C12: theory against experiment

Be (P63/mmc): calculated: PBE0 33.7 GPa; DFT-LDA 31.3 GPa; DFT (PBEsol) 31.41 GPa | experiment: 26.7 GPa (hcp, single crystal); 26.8 GPa (single crystal, 300 K); 27.4 GPa (hexagonal, single crystal, 225 K)
B2 AuZn: calculated: DFT (PBEsol) 139.9 GPa; DFT (PBE) 115.8 GPa; r2SCAN meta-GGA 132.4 GPa | experiment: 126.3 GPa (single crystal, ultrasonic pulse echo); 133.9 GPa (single crystal, experiment)
Mn3Al2Si3O12 (Ia-3d): calculated: r2SCAN meta-GGA 114 GPa; DFT-LDA 120 GPa; DFT (PBEsol) 110 GPa | experiment: 113.5 GPa (spessartite, garnet, single crystal, 298 K, 95 mol% spessartite)
wurtzite CdS: calculated: PBE0 50.3 GPa; DFT (PBE) 45.04 GPa; HSE06 hybrid DFT 49.6 GPa | experiment: 53.2 GPa (hexagonal, single crystal, constant electric field)
D019 MgCd3: calculated: r2SCAN meta-GGA 42.3 GPa | experiment: 37.2 GPa
rock-salt LiCl (Fm-3m): calculated: DFT (PBEsol) 20.95 GPa; SevenNet-0 (machine-learned potential) 29.7 GPa; DFT (PBE) 21.77 GPa | experiment: 23.1 GPa (single crystal, 295 K)
moissanite-6H (SiC): calculated: DFT (PBE) 105.3 GPa; HSE06 hybrid DFT 116.8 GPa; DFT (PBEsol) 114.6 GPa | experiment: 95 GPa (6H, single crystal); 111 GPa (6-layer polytype, single crystal, 300 K)
C40 TaSi2 (P6222): calculated: DFT (PBEsol) 82.8 GPa; r2SCAN meta-GGA 75.9 GPa; PET-OMAD-S (machine-learned potential) 71.16 GPa | experiment: 78.4 GPa (resonant ultrasound spectroscopy)